crystal	symmetry	method	remark	highest zone-center phonon [cm⁻¹]	measured
β-Si3N4	P63/m	WC	without LO-TO splitting	1040	highest zone-centre phonon = 1045 cm⁻¹ (beta, ceramic, 300 K, micro-Raman)